{"formula": "rhombohedral B6Bi", "sg": "R-3m", "xc": "DFT-r2SCAN", "mean electron effective mass [electron masses]": 0.15}
{"formula": "hexagonal Ti4AlN3", "sg": "P6_3/mmc", "xc": "MACE-MPA-0 (machine-learned potential)", "volume [Å³ per atom]": 11.3, "lab value": "volume = 11.33 Å³/atom (diffraction)"}
{"formula": "triclinic Sr2CaGa2P4", "sg": "P1", "case": "uniaxial strain ε = +1.5% along [100]", "xc": "DFT-PBEsol", "calculated band gap [eV]": 1.02}
{"formula": "tetragonal CoPtAs", "sg": "P4/nmm", "case": "in the CoNiAs lattice", "xc": "PBEsol+SOC", "density of states within about 0.2 eV of the Fermi level [states/eV per atom]": 0.267}
{"formula": "hexagonal NaLiB2C2", "sg": "P-6m2", "case": "uniaxial strain ε = +1% along [0001]", "xc": "DFT-r2SCAN", "mean transverse strain [%]": 0.001}
{"formula": "cubic Y4C3", "sg": "I-43d", "case": "at 4.5 GPa", "xc": "GW (G0W0@HSE06)", "calculated band gap [eV]": 0.88}
{"formula": "tetragonal VMn2Sn", "sg": "P4/mmm", "xc": "PBEsol+SOC", "remark": "doubtful", "net magnetic moment [μB per atom]": 0.65}
{"formula": "ZrNbMnFe", "sg": "F-43m", "xc": "DFT-r2SCAN", "remark": "without LO-TO splitting", "highest zone-center phonon frequency [cm⁻¹]": 254}
{"formula": "AgAuZnSiTe4", "sg": "I-4", "xc": "DFT-r2SCAN", "elastic constant C33 [GPa]": 69.10, "elastic constant C44 [GPa]": 23.93, "Poisson's ratio (Hill average)": 0.344, "longitudinal speed of sound in a polycrystal [km/s]": 3.413, "transverse speed of sound in a polycrystal [km/s]": 1.664, "elastic Debye temperature [K]": 180.1}
{"formula": "Cu2ZnGa2S5", "sg": "Cm", "case": "+2.4% biaxial strain in the (010) plane, other dimensions held", "xc": "DFT-r2SCAN", "mean electron effective mass [electron masses]": 0.16}
{"formula": "layered perovskite Sr2Nb2O7", "sg": "Cmc2_1", "case": "biaxially strained by -4.5% in the (001) plane, cell otherwise fixed", "xc": "DFT-r2SCAN", "calculated smallest direct gap [eV]": 3.567, "lab value": "unstrained Sr2Nb2O7 (layered perovskite, Cmc21): band gap = 3.9 eV"}
{"formula": "triclinic Pd2Au5AgHg", "sg": "P-1", "case": "P-1 atomic arrangement with 0% mixed pairs", "xc": "DFT-r2SCAN", "volume [Å³ per atom]": 17.3}
{"formula": "URhGa5", "sg": "P4/mmm", "case": "+1.6% uniaxial strain along [100]", "xc": "DFT-PBEsol", "volume [Å³ per atom]": 17.5}
{"formula": "HfNb2In", "sg": "P4/mmm", "xc": "DFT-HSE06", "remark": "doubtful", "mean Fermi velocity [10⁵ m/s]": 4.080}
{"formula": "gamma′-NbCo3", "case": "uniaxial strain ε = +1.6% along [001]", "xc": "HSEsol", "calculated band gap [eV]": 0.00}
{"formula": "rhombohedral FeCo", "sg": "R-3m", "xc": "SevenNet-l3i5 (machine-learned potential)", "volume [Å³ per atom]": 11.0, "lab value": "FeCo (Pm-3m): volume = 11.66 Å³/atom (diffraction)"}